Calculated properties

Crystal	Symmetry	Case	Method	Remark	Theoretical band gap [eV]	experiment
Ba4Zr3TiO12	P4/mmm, #123	at 6 GPa	r2SCAN meta-GGA	-	2.3	-
PbSnSTe	I-4m2	-	DFT-LDA	-	0.0	-
Cd5PbS3Se3	P3m1	-	HSE06@PBE	-	1.7	-
KNaLiAu3P2	R3m, #160	-	vdW-DF-cx	doubtful: the gap is so narrow that the bands may be crossed or inverted	0.1	-
Ca2MnO3	Immm, #71	-	DD-r2SCANH	-	5.0	-
Nb2Co	I4/mcm, #140	-	HSE06 hybrid DFT	-	0.0	-
CeGa	Cmcm	-2% biaxial strain in the (001) plane	rMS-RPBEl	-	0.0	-
Ba2SnO2Te2	P21/m, #11	-	HSE06 hybrid DFT	-	2.1	-
In4AlP3Sb2	I-4m2, #119	-	HSE06 hybrid DFT	-	0.9	-
Hf2NbAl	Cmcm, #63	-3% uniaxial strain along [001], other dimensions held	HSE06 hybrid DFT	-	0.0	-
osmium tetroxide	C2/c, #15	at 1.5 GPa	GW (G0W0@r2SCAN)	-	6.3	-
HfZr2S3Se3	Cm, #8	+1.6% biaxial strain in the (001) plane	HLE16	-	1.1	-
YGe3	Cmcm, #63	+2% biaxial strain in the (100) plane	r2SCAN meta-GGA	-	0.0	-
CuNbO3	C2/m	+1.5% uniaxial strain along [001]	DFT-LDA	-	1.1	unstrained CuNbO3 (C2/m): band gap = 2.0 eV
Cr3W6Mo2	C2/m, #12	-	r2SCAN+rVV10	-	0.0	-
tetragonal beta-bismuth oxide	-	+1% biaxial strain in the (001) plane, other dimensions held	r2SCAN meta-GGA	-	2.1	unstrained Bi2O3 (β, P-421c): band gap = 2.58 eV (indirect)
Mg2Zr2AgPdIn2	P-4m2, #115	-	DFT (PBEsol)	-	0.0	-
IAtCl2	P-1, #2	-	ωB97X	-	5.5	-
fergusonite lutetium tantalate	C2/c, #15	-1% biaxial strain in the (100) plane	DFT (PBEsol)	-	3.9	-
HfNbCSi	R3m, #160	-	r2SCAN meta-GGA	-	0.0	-
Mo2SSeTe2	R3m, #160	-	r2SCAN+D3(BJ)	-	0.5	-
Fe7Ir3PdNi3	P4mm, #99	-	HISS	-	0.0	-
C2HCl5	Pnma	-	SCAN0	-	7.2	-
MnAuCoGe	F-43m, #216	on the lattice of MnRhCoGe	HSE06 hybrid DFT	-	0.0	-
Mo3S4Se2	Cm	-	HSE12	-	1.7	-
aluminum	Pm-3n, #223	-	rVV10	-	0.0	Al (phase not stated): band gap = 0 eV (a metal, no gap)
RbNa5As2	Immm	-	r2SCAN meta-GGA	-	0.2	-
Ti3MnS6	R-3	-	PBEsol+SOC	-	0.0	-
BaMoSe3	Pm-3m	-	r2SCAN+SOC	-	0.0	-
Pd2AuTl	P42/mmc, #131	-	DFT-LDA	-	0.0	-
Zn3Sn3Se5Te	C2/m, #12	-	HSEsol	-	0.0	-
BaMn2Ge2	I4/mmm, #139	+2% biaxial strain in the (001) plane, other dimensions held	PBEsol+DMFT	-	0.0	-